Crystal, Symmetry, Functional, Result, expt.
Pt5AlSi (112) surface, "P4/mmm, No. 123", DFT-r2SCAN, surface energy per unit area 1.79 J/m^2, -
CdAl2S4 (cadmium thioaluminate), "I-42m, No. 121", DFT-HSE06, calculated VBM–CBM gap 3.68 eV, "CdAl2S4 (I-4): band gap = 3.94 eV (single crystal, 85 K, transmittance and reflectance)"